Computed values

r2SCAN+rVV10 predicts that Ti3Zn3O in Fd-3m has a mass density of 6.45 g/cm³, a decomposition energy (negative if stable) of -16 meV/atom, a cohesive energy per atom of 4.29 eV per atom and a density of states at the Fermi level of 0.63 per eV per atom.

r2SCAN+rVV10 predicts that orthorhombic ClK3Te in Pnma has a mass density of 2.44 g/cm³, a decomposition energy (negative if stable) of 39 meV/atom and a cohesive energy per atom of 2.92 eV per atom.

DFT (LDA) predicts that triclinic Zr8SnSi7 (zirconium tin silicide) in P-1 (compare: mixture) has a volume V calculated within the local density approximation (LDA) of 17.57 Å³/atom and a formation energy in the local density approximation of -0.928 eV per atom.

DFT (r2SCAN) predicts that the (210) surface of Sc2AlSi2 in P4/mbm has a surface energy of 1.4 J/m².

GW (G0W0 from r2SCAN) gives rhombohedral K2SrNb6Cl18 (potassium strontium niobium chloride) in R-3 (start: r²SCAN) a calculated bandgap of 2.4 eV.

DFT-PBEsol gives TiNb2 in Cmcm a mass density of 7.57 g/cm³, a decomposition energy (negative if stable) of 45 meV/atom and a density of states at the Fermi level of 1.55 per eV per atom.

band alignment in G0W0 (on r2SCAN's bands) gives a (11-20) slab of rhombohedral La7Ta3W4O30 (lanthanum tantalum tungsten oxide) in R3 (against: water) a G₀W₀ ionisation potential (IP) of 8.52 eV, a G0W0 electron affinity of 3.26 eV, a G0W0 driving force for photocatalytic hydrogen evolution at pH 7 of 0.77 eV, a depth of the G₀W₀ valence band maximum below the water oxidation level at pH 7 of 3.26 eV and a min(HER margin, OER margin) at pH = 7 (G0W0, lowest-energy facet) of 0.77 eV.

r2SCAN+rVV10, with faces that a learned potential relaxed and DFT didn't gives orthorhombic Rb3In2Sb3 (rubidium indium antimonide) in Cmcm a nanoparticle formation energy ΔEf at a size of 5 nm, using slab models relaxed only with a machine-learned interatomic potential of -0.414 eV per atom.

DFT (r2SCAN) gives a (010) slab of orthorhombic Ni2RhB (nickel rhodium boride) in Pnma (slab: large) a DFT-r2SCAN adsorption energy of atomic carbon of 2.02 eV, a DFT-r2SCAN adsorption energy of atomic oxygen of -0.93 eV and a r2SCAN-calculated ΔΔE_ads(C − O) of 2.948 eV.

DFT (r2SCAN) predicts that trigonal Ta-W-Mo compound Ta4W2Mo3 in P-3m1 has a volume of 17 Å³/atom.

hybrid DFT (HSE06) gives monoclinic indium niobate in C2/m a formation energy per atom of -2.3 eV per atom.

DFT (r2SCAN) predicts that tetragonal Ti-V-Rh compound Ti5VRh6 in P4/mmm has a formation energy per atom of -0.7 eV per atom.

DFT (r2SCAN) gives cubic vanadium in Pm-3n a maximum on-site magnetic moment of 0.53 Bohr magnetons, a magnetization of 0.00 T, a modulus of the electron spin polarization P(EF) of 0.00 % and a FM stabilisation energy against the most favourable competing order of -4 meV per magnetic atom.

DFT (r2SCAN) predicts that rhombohedral MgHgO2 (magnesium mercury oxide) in R-3m (remark: no self-trapped carrier was found) has a stabilisation energy of the self-trapped hole relative to the delocalised hole of 0.00 eV.

hybrid DFT (HSE06) gives Ba4Ta2O9 in P-62m a calculated smallest direct band-gap energy Eg,dir of 5.10 eV, a mass density of 6.74 g/cm³ and a decomposition energy (negative if stable) of 27 meV/atom.

DFT-PBEsol gives a (001) slab of monoclinic Bi11NiF36 (bismuth nickel fluoride) in C2 (remark: perhaps lowered by a distortion) a surface energy of 0.4 J/m².

the study of doping limits (r2SCAN, against HSE06's band edges) predicts that tetragonal HgBeSe2 (mercury beryllium selenide) in I-42d has an n-type doping limit below the conduction band minimum of 0.265 eV and a Fermi-level limit for hole doping, measured upward from the top of the valence band of -0.27 eV.

r2SCANh gives MgZn2O3 in Imm2 a calculated bandgap of 2.9 eV. Measurements on MgZn2O3 (alloy, P63mc) find a band gap of 3.99 eV (film, optical transmission).

DFT (r2SCAN) gives tetragonal Pa-Mo compound Pa2Mo in I4/mmm a mass density of 14.58 g/cm³, a decomposition energy (negative if stable) of -5 meV/atom, a cohesive energy per atom of 6.06 eV per atom and a density of states at the Fermi level of 1.29 per eV per atom.

a hydrogen-like model (on r2SCAN+rVV10's band mass) predicts that H at an interstitial site in orthorhombic PtSbSi in Pbca (remark: a hydrogen-like estimate) has a deepest defect level measured from the nearest band edge of 0.01 eV and an EC − ED of 0.01 eV.

DFT (r2SCAN) gives Li24RhNb7O32 in Cm a formation energy per atom of -2.5 eV per atom.

DFT (r2SCAN) predicts that tetragonal V-Mn-Ga compound V6MnGa in P4/mmm has a volume of 13 Å³/atom.

hybrid DFT (HSE06) gives tetragonal MgZn4S5 (magnesium zinc sulfide) in I-4 a calculated bandgap of 3.6 eV.

DFT (r2SCAN) gives rhombohedral NaLuO2 (sodium lutetium oxide) in R-3m an energy cost of the most favourable interchange of two atoms of different species of 0.93 eV.

DFT (r2SCAN) gives Ca2Ga3 in Fdd2 a mass density of 4.22 g/cm³, a decomposition energy (negative if stable) of 55 meV/atom, a cohesive energy per atom of 3.06 eV per atom and a density of states at the Fermi level of 0.36 per eV per atom.

DFT (r2SCAN) gives rhombohedral Ca-Ni compound CaNi in R-3m a bulk modulus B of 34 GPa.

r2SCANh gives tetragonal Ga2PSb in I-42d a net spin moment of 0.0 Bohr magnetons per atom.

r2SCAN+U gives monoclinic Hf2SnO6 (hafnium tin oxide) in C2/m a mass density of 9.29 g/cm³ and a decomposition energy (negative if stable) of 81 meV/atom.

DFT (r2SCAN) predicts that SrAuSi3 in I4mm has a modulus of rigidity (G) of 47 GPa and an E of 119 GPa.

hybrid DFT (HSE06) gives InAlN2 in Pna21 a calculated smallest direct band-gap energy Eg,dir of 2.78 eV. Experimentally, Al0.5In0.5N (alloy, wurtzite, P63mc) has an optical gap of 2.56 eV (film, sputtered on sapphire, degenerate n-type 10^20-10^21 cm-3, Burstein-Moss shifted).

DFT-PBEsol gives monoclinic C2Hf3O in C2/m a mass density of 13.19 g/cm³, a decomposition energy (negative if stable) of 22 meV/atom and a density of states at the Fermi level of 0.25 per eV per atom.

the study of a defect (r2SCAN, against HSE06's band edges) predicts that a Sn dopant on a Sb site in cubic Zr3Pt3Sb4 (zirconium platinum antimonide) in I-43d has a defect formation energy (DFE) with EF at the center of the band gap, under defect-favoring growth conditions of 0.72 eV.